Computed values

## orthorhombic silver sulphate (#70), biaxially strained by -3% in the (100) plane
HSE06@PBE results
calculated E$_{gap}$: 3.09 eV
measured: Ag2SO4 (Fddd): optical gap 3.86 eV (at room temperature, by diffuse reflectance, on a polycrystalline sample)